Calculated properties

Within r2SCAN meta-GGA, MgS6V2 [C2/m] is found to have a volume of 23.1 Å³ per atom.

Within optB88-vdW, Br2PSbSr4 [I-4m2] (at a pressure of 2 GPa) is found to have a volume of 32.3 Å³ per atom.

Br2CdCl2Cs2 [I4/mmm] was studied in WC, where its volume equals 35.2 Å³ per atom.

Within HSE06 hybrid DFT, Hg4S2SeTe [P-4m2] is found to have a volume of 29.1 Å³ per atom.

Within DFT (PBEsol), Mg2Si (magnesium silicide) [Fm-3m] (+1% [111] uniaxial strain) is found to have a volume of 21.2 Å³ per atom. Measurements on unstrained Mg2Si (Fm-3m) find a volume of 21.22 Å³/atom (diffraction).

Within DFT-LDA, ordered K2S0.5Se0.5 [C2/m] is found to have a volume of 27.4 Å³ per atom.

SiSn [P-6m2] (at 1 GPa) was studied in SCAN0 (remark: doubtful: the cell may not be fully relaxed), where its volume equals 26.2 Å³ per atom.

ordered Ga0.875Al0.125N [R3m] was studied in r2SCAN meta-GGA, where its volume equals 11.3 Å³ per atom.